First-principles data

formula & space group & case & theory & remark & result & expt. \\
\hline
orthorhombic ordered InP0.5As0.5 & Pmc2_1 & - & HSE06 & - & lattice constant a 4.235 Å; cell length b 7.339 Å; lattice parameter c 6.952 Å; theoretical density 5.158 g/cm³; mean distance to the closest neighbouring atom 2.577 Å; mean nearest-neighbour (NN) distance of indium for a coordination number of 4 2.599 Å & - \\
rhombohedral Hf3ZrO & R-3m & Ti_{Zr}, site fraction 1/7 & r2SCAN & - & lattice constant a 6.361 Å; lattice parameter c 7.788 Å; average distance from the dopant site to its 12 nearest neighbors 3.141 Å; relative variation of the volume per atom -0.747 % & - \\
tetragonal Li2AcBS4 & I-42m & Sr_{Ac}, site fraction 1/4 & r2SCAN & - & lattice constant a 6.358 Å; lattice parameter c 7.486 Å; average distance from the dopant site to its 8 nearest neighbors 3.108 Å; relative variation of the volume per atom -0.363 % & - \\
tetragonal CaNi8 & I4/mmm & - & r2SCAN & - & lattice constant a 7.726 Å; lattice parameter c 3.621 Å & - \\
Ba2MgS2I2 & I4/mmm & Cl substituting for I, 1 in 18 & r2SCAN & - & lattice constant a 5.007 Å; lattice parameter c 17.89 Å; mean separation between the doped site and its nearest neighbour (NN) 2.574 Å; relative variation of the volume per atom -0.392 % & - \\
hexagonal Ti4NiGaN2 & P-6m2 & In_{Ga}, site fraction 1/4 & r2SCAN & - & lattice constant a 2.976 Å; lattice parameter c 13.06 Å; average distance from the dopant site to its 12 nearest neighbors 2.908 Å; relative variation of the volume per atom 1.440 % & - \\
orthorhombic PtSi & Pnma & - & r2SCAN & - & lattice constant a 5.617 Å; cell length b 3.605 Å; lattice parameter c 5.958 Å & a = 5.61, b = 3.6, c = 5.95 Å (powder, X-ray diffraction, on the paper's own axes) \\
L12 TaCo3 & Pm-3m & Hf_{Ta}, site fraction 1/8 & r2SCAN & - & lattice constant a 3.608 Å; average distance from the dopant site to its 12 nearest neighbors 2.582 Å; relative variation of the volume per atom 0.647 % & - \\
monoclinic IrCo5 & Cm & - & PBEsol & - & lattice constant a 9.164 Å; cell length b 2.543 Å; lattice parameter c 5.927 Å; theoretical density 12.11 g/cm³; mean distance to the closest neighbouring atom 2.447 Å; cell angle beta (conventional cell) 104.8 ° & - \\
GdAl2Si2 & P-3m1 & Y substituting for Gd, 1 in 6 & PBEsol & - & lattice constant a 4.173 Å; lattice parameter c 6.557 Å; average distance from the dopant site to its 6 nearest neighbors 2.939 Å; relative variation of the volume per atom -0.161 % & - \\
tetragonal RhNi3Al4 & P4/mmm & Mn_{Ni} (site 1 of 2), site fraction 1/12 & r2SCAN & - & lattice constant a 5.772 Å; lattice parameter c 2.922 Å; average distance from the dopant site to its 8 nearest neighbors 2.461 Å; relative variation of the volume per atom 0.046 % & - \\
cubic Nb3Au & Pm-3n & Sb_{Nb}, Sb doping level: 8.33% & r2SCAN & - & lattice constant a 5.241 Å; average distance from the dopant site to its 14 nearest neighbors 3.079 Å; relative variation of the volume per atom 1.450 % & - \\
cubic perovskite BaMoO3 & - & Na_{Ba}, Na doping level: 7.14% & r2SCAN & - & lattice constant a 4.028 Å; average distance from the dopant site to its 12 nearest neighbors 2.829 Å; relative variation of the volume per atom -0.755 % & - \\
orthorhombic LaPtGa3 & Fmm2 & - & r2SCAN & doubtful: the k-mesh, or the interpolation on it, may be too coarse & lattice constant a 6.171 Å; cell length b 6.188 Å & - \\
Ti3Co4Ge4 & Immm & - & r2SCAN & - & lattice constant a 3.686 Å; cell length b 6.498 Å; lattice parameter c 12.39 Å; theoretical density 7.494 g/cm³; mean distance to the closest neighbouring atom 2.399 Å; mean nearest-neighbour (NN) distance of titanium for a coordination number of 6 2.707 Å & - \\
YRh4Si2 & P42/mnm & - & r2SCAN & - & lattice constant a 7.593 Å; lattice parameter c 3.734 Å & - \\